First-principles data

monoclinic intermetallic Ti8MnWCo2 (C2/m), +3% [100]/[010] shear strain; GGA-PBEsol; DOS within ~0.4 eV of E_F 1.308 states/eV per atom; strain energy 3.380 meV atom⁻¹; shear stress σ_s 2.502 GPa
CsPO2 (P3121); revM06; calculated minimum direct energy gap 6.379 eV
monoclinic intermetallic Cu2Pd5 (C2/m); r²SCAN; DOS within ~0.2 eV of E_F 1.117 states/eV per atom
epsilon-NbN, external pressure of 6 GPa; r²SCAN; average volume per atom 10.6 A^3/atom [experimental value: NbN (Fm-3m) at ambient pressure: volume 10.57 Å³/atom (diffraction)]
trigonal NaCdInCl6 (sodium cadmium indium chloride) (P312); PET-MAD-S 1.6+D3(BJ) (machine-learned potential); lowest ω_opt(Γ) (< 0 if imaginary) 45.87 cm⁻¹
tetragonal HfMn2As2 (hafnium manganese arsenide) (I4/mmm), lattice parameters set to HfMn2P2 values; SevenNet-0 (machine-learned potential); elastic tensor component C11 320.3 GPa; elastic tensor component C12 387.2 GPa; elastic tensor component C13 269.8 GPa; elastic tensor component C33 454.7 GPa; elastic tensor component C44 23.54 GPa
rhombohedral Al7As3Sb4 (R3); PET-MAD-S 1.6 (machine-learned potential); bulk modulus K 57 GPa
C4H12Br4FeP (F-43m), at 2 GPa; LDA+U; maximum local spin moment 4.001 μB
AlGaS2Se (Cmc21), +1.6% biaxial strain in the (010) plane; GLLB-SC; calculated E_gap 3.77 eV
tetragonal NaLi2CrO4 (sodium lithium chromium oxide) (I-42m), external pressure of 10 GPa; WC; magnetic moment 0.12 Bohr magnetons per atom
hexagonal BaSrNH (P6_3mc); r²SCAN; threshold energy for strong absorption (10 per micrometer) 2.236 eV; 589 nm reflectivity 26.89 %; real refractive index (589 nm) 3.146; Im(ñ) at 589 nm 0.153; real refractive index (193 nm) 1.272; Im(ñ) at 193 nm 0.979
tetragonal Cs2GaInI6 (cesium gallium indium iodide) (P4/mmm), lattice parameters set to Cs2LuInI6 values; r²SCAN; DOS within ~0.2 eV of E_F 0.238 states/eV per atom
MgCd3Se4 (P21/m); r²SCAN; avg. NN distance at the Se site (6 neighbors) 2.821 Å
monoclinic Tl2PbBr4 (thallium lead bromide) (C2/m), uniaxially strained by -3.6% along [100], zero transverse strain; GLLB-SC; electron band mass 0.34 m₀
rhombohedral Sn5SSe3Te (R3m), external pressure of 1 GPa; GGA-PBEsol; average volume per atom 26.2 A^3/atom
Li2MgC2O6 (R-3); HSE06@PBE; calculated minimum direct energy gap 7.357 eV